DFT results

Calculations on hexagonal iron monogermanide [P6/mmm] (under uniaxial strain of +1.5% in the [0001] direction) with DFT-r2SCAN yield an average volume per atom of 15 Å^3/atom. In experiments on unstrained FeGe (P213), the volume is 12.89 Å³/atom (diffraction). Calculations on Ni5BiIn9 [P31m] with DFT-HSE06 yield an average volume per atom of 20 Å^3/atom. With DFT-r2SCAN, we obtain for zirconium molybdenum phosphide (ZrMo$_{6}$P$_{4}$) [P$\bar{6}$m2] an average volume per atom of 15 Å^3/atom. Calculations on K$_{2}$LaSbTe$_{3}$S [Pm] with r2SCAN+D3(BJ)+SOC yield an average volume per atom of 35 Å^3/atom. With rVV10, we obtain for carbon dioxide-III [Cmce] (remark: doubtful: two programs disagree under rVV10) an average volume per atom of 14 Å^3/atom. Experimentally, CO2 (Pa-3) has a volume of 14.82 Å³/atom (150 K, diffraction). With DFT-r2SCAN, we obtain for Ni2SnSb [P-6m2] (+1.5% biaxial strain in the (11-20) plane) an average volume per atom of 17 Å^3/atom. Calculations on HI$_{3}$ [P2$_{1}$/m] with DFT (LDA) yield an average volume per atom of 32 Å^3/atom. Calculations on intermetallic Ti$_{2}$Pt$_{3}$ [Immm] with PET-MAD-S 1.6 (machine-learned potential) yield an average volume per atom of 15 Å^3/atom. Calculations on intermetallic TiMoRu$_{2}$ [P4/mmm] ((100) in-plane biaxial strain of +1.6%) with WC yield an average volume per atom of 15 Å^3/atom. With DFT-r2SCAN, we obtain for intermetallic Y$_{4}$Ir$_{7}$Pb$_{6}$ [Im$\bar{3}$m] an average volume per atom of 21 Å^3/atom. With MACE-MPA-0 (machine-learned potential), we obtain for chromium tin oxide (CrSn$_{2}$O$_{6}$) [P4$_{2}$/mnm] (under uniaxial strain of -0.8% in the [110] direction) an average volume per atom of 12 Å^3/atom. Calculations on copper tin chloride (CuSnCl$_{3}$) [Pm] with DFT-HSE06 yield an average volume per atom of 29 Å^3/atom. Calculations on W$_{2}$HfS$_{2}$Se$_{4}$ [P3m1] with r2SCAN+D3(BJ) yield an average volume per atom of 21 Å^3/atom. Calculations on Ti4AlGeC2 [P-6m2] with DFT (LDA) yield an average volume per atom of 13 Å^3/atom. With DFT-PBEsol, we obtain for intermetallic AuCu$_{4}$Ni$_{2}$ [P$\bar{1}$] an average volume per atom of 12 Å^3/atom. With MACE-MPA-0 (machine-learned potential), we obtain for calcium manganese phosphide (CaMn$_{2}$P$_{2}$) [I4/mmm] ((001) in-plane biaxial strain of +1%) an average volume per atom of 15 Å^3/atom.